DFT results

Within PBEsol+DMFT, orthorhombic Fe4PtPdNi2 [Cmmm, No. 65] (at 2.5 GPa) is found to have a largest long-lived d-shell local moment in the paramagnetic state of 2.343 μB and an instantaneous d-shell moment (maximum over sites) of 2.654 μB.

Within GGA-PBEsol, tetragonal LaZnAlGaPb [P4mm, No. 99] is found to have a heat of formation of -0.3 eV per atom.

tetragonal CrFe5Al2 [I4/mmm, No. 139] was studied in GGA-PBEsol, where its polycrystalline shear wave velocity equals 3.994 km/s and its Debye temperature from elastic constants equals 596.0 K.

Within DD-PBE0, monoclinic Mg4ZnCdO6 [C2, No. 5] is found to have a calculated minimum vertical band gap of 4.696 eV and an optical transition energy (median) of 12.70 eV.

orthorhombic ordered Cd0.75Hg0.25Se0.5Te0.5 [Amm2, No. 38] was studied in HSE, where its strong-absorption onset (α = 10 μm⁻¹) equals 2.506 eV, its optical reflectivity at a wavelength of 589 nm equals 22.76 %, its 589 nm refractive index equals 2.793, its 589 nm extinction coefficient equals 0.277, its 193 nm refractive index equals 1.720 and its 193 nm extinction coefficient equals 1.747.

tetragonal LaMnTiGe2 [I-4m2, No. 119] was studied in MACE-MPA-0 (machine-learned potential), where its heat of formation equals -0.6 eV per atom.

trigonal RuAl5 [P-3m1, No. 164] was studied in MACE-MPA-0 (machine-learned potential), where its average volume per atom equals 16 Å3/atom.

Within MACE-MPA-0 (machine-learned potential), orthorhombic Zn3STe2 [C222, No. 21] is found to have a bulk modulus B0 of 56 GPa.

Within PET-OMat-S (machine-learned potential), hexagonal TiAuAl [P63/mmc, No. 194] (+1.5% biaxial strain in the (10-10) plane) is found to have a strain energy per atom of 4.889 meV per atom and a mean biaxial stress (tension positive) of 3.103 GPa.

Within SG4, orthorhombic RuNiAu5Al [Pmm2, No. 25] is found to have an average volume per atom of 15 Å3/atom.

Within r2SCAN+D3(BJ), monoclinic CBr4 (remark: without LO-TO splitting) is found to have a highest-frequency Γ mode without LO–TO splitting of 651 cm⁻¹.

Within HSE, hexagonal ZrVS2Se2 [P-6m2, No. 187] (remark: doubtful: it includes the strain energy of another functional's geometry) is found to have a heat of formation of -1.1 eV per atom.

MgCo2Pb [P4/mmm] was studied in GGA-PBEsol, where its density of states N(E) averaged over approximately EF ± 0.2 eV equals 0.623 states/eV per atom, its ⟨vF⟩ equals 2.273 10⁵ m/s, its Voigt–Reuss–Hill shear modulus equals 63.21 GPa, its Hill-averaged Young's modulus equals 162.9 GPa, its C11 equals 209.7 GPa and its C12 equals 64.97 GPa.

C3H3BrN2Se3 [P21/m] was studied in r2SCAN+rVV10 (remark: doubtful), where its CBM effective mass equals 2.14 m_e.

Within r²SCAN, RuIrNi2Cu8 [I4/mmm] is found to have a heat of formation of 0.1 eV per atom.

trigonal ZrPd2O6 [P-31m, No. 162] was studied in r2SCAN0, where its calculated minimum vertical band gap equals 3.917 eV.

Within r²SCAN, orthorhombic MgSnPBi [I212121, No. 24] (remark: doubtful: the gap is so narrow that the bands may be inverted) is found to have a mh* (harmonic average over directions) of 0.085 m_e.

rhombohedral ScSCl [R3m, No. 160] was studied in r2SCAN+D3(BJ), where its C33 equals 24.21 GPa, its C44 equals 4.78 GPa and its VRH Poisson's ratio equals 0.348.

Within r²SCAN, tetragonal TlInTe2 [I4/mcm, No. 140] (-2% biaxial strain in the (100) plane) is found to have an average volume per atom of 33 Å3/atom. Measurements on unstrained TlInTe2 (I4/mcm) find a volume of 32.38 Å³/atom (diffraction).

Within evGW@r2SCAN, monoclinic InAl5P2As4 [Cm, No. 8] is found to have a calculated minimum vertical band gap of 2.284 eV.

Within r²SCAN, monoclinic SbIn3S4Te2 [Cm, No. 8] is found to have a calculated minimum vertical band gap of 1.808 eV.

Within HSE, tetragonal RaCr2Bi2 [I4/mmm, No. 139] (at 1.5 GPa) is found to have a net spin moment of 0.0 μB/atom.

cubic BaLaPt4 [F-43m, No. 216] was studied in r²SCAN, where its calculated electronic band gap equals 0.0 eV.

orthorhombic Zn2AsN3 [Cmc21, No. 36] was studied in MACE-MPA-0 (machine-learned potential), where its average volume per atom equals 12 Å3/atom.

Within MACE-MPA-0 (machine-learned potential), cubic IrMn7 [Fm-3m, No. 225] (+0.5% uniaxial strain along [001]) is found to have a strain energy per atom of 0.119 meV per atom and a uniaxial stress σ (positive in tension) of 0.652 GPa.

monoclinic V2FeCo3 [C2, No. 5] (+4.5% biaxial strain in the (001) plane) was studied in PET-OMat-S (machine-learned potential), where its average volume per atom equals 12 Å3/atom.

Within r2SCAN+D3(BJ), triclinic C7H9NO2S [P1, No. 1] (+1.5% biaxial strain in the (100) plane, other dimensions held) is found to have an average nearest-neighbor distance ⟨dNN⟩ of 1.160 Å, a min. C–1NN distance of 1.081 Å and a d_max from C to its first coordination shell of 1.498 Å.

ZrW2NbC4 [C2/m] was studied in LAK (remark: doubtful: it includes the strain energy of another functional's geometry), where its heat of formation equals -0.3 eV per atom.

cubic Ca6VSO7 [F-43m, No. 216] was studied in r²SCAN, where its calculated electronic band gap equals 0.0 eV.

Within SevenNet-l3i5 (machine-learned potential), TiNbC [R3m] is found to have an average volume per atom of 14 Å3/atom.

Within r²SCAN, cubic ScHfCoNi [F-43m, No. 216] is found to have a density of states N(E) averaged over approximately EF ± 0.2 eV of 0.798 states/eV per atom and a ⟨vF⟩ of 4.237 10⁵ m/s.

VPt4Ge3 [I4/mmm] (on the lattice of VRu4Ge3) was studied in SCAN, where its net spin moment equals 0.3 μB/atom.